First-principles data

lead dibromide (P63mc, No. 186)
functional: GLLB-SC
calculated min. direct gap: 4.492 eV
experiment: PbBr2 (Pnma): optical gap = 3.93 eV (8 K, two-photon excitation spectroscopy)

Pb2ZrSnO6 (Pmm2, No. 25)
functional: HSE06@PBE
calculated min. direct gap: 3.480 eV

CdHgPCl (Pmm2, No. 25), +1.2% (010) biaxial strain
functional: PBE+D3(BJ)
calculated min. direct gap: 1.168 eV

KLaTi2O6 (Pmm2), +1.2% uniaxial strain along [001]
functional: DFT (PBE)
calculated min. direct gap: 2.520 eV

W2S3Te (P3m1, No. 156)
functional: GW (G₀W₀@PBEsol)
calculated min. direct gap: 1.527 eV

rocksalt potassium fluoride
functional: DFT (PBE)
calculated min. direct gap: 6.000 eV
experiment: band gap = 10.9 eV

ZrHfO4 (Cmmm, No. 65)
functional: DFT (PBEsol)
calculated min. direct gap: 3.399 eV

PbCdSSe (R3m, No. 160), pressure: 4 GPa
functional: DFT (PBEsol)
calculated min. direct gap: 0.848 eV

cobalt(II) carbonate (R-3c, No. 167), +3% strain along [0001], no Poisson relaxation
functional: HSE06 hybrid DFT
calculated min. direct gap: 4.858 eV
largest single-site spin moment (m_max): 2.756 Bohr magnetons

germanium monoselenide, 2D form
functional: r2SCAN meta-GGA
remark: doubtful: it relaxed to a cell whose proportions differ from the given one's by over 8%
calculated min. direct gap: 1.966 eV

PZT 50/50 (P4mm, No. 99), +2.25% strain along [110], no Poisson relaxation
functional: DFT (PBEsol)
calculated min. direct gap: 2.808 eV

ScAlN2 (P4/mmm, No. 123)
functional: GW (G₀W₀@PBE)
calculated min. direct gap: 1.895 eV

In2GaAlP4 (I-4, No. 82)
functional: PBE0@PBE
calculated min. direct gap: 2.936 eV

InAlN2 (Pmc21, No. 26)
functional: HSE06@PBE
calculated min. direct gap: 2.517 eV
experiment: Al0.5In0.5N (alloy, wurtzite, P63mc): optical gap = 2.56 eV (film, sputtered on sapphire, degenerate n-type 10^20-10^21 cm-3, Burstein-Moss shifted)

ScAl2BN4 (P3m1, No. 156)
functional: DFT-LDA
calculated min. direct gap: 0.996 eV

lithium fluoride, +1% (001) biaxial strain
functional: HSE06@PBE
calculated min. direct gap: 10.91 eV
experiment: unstrained LiF (Fm-3m): band gap = 14.2 eV (single crystal, direct)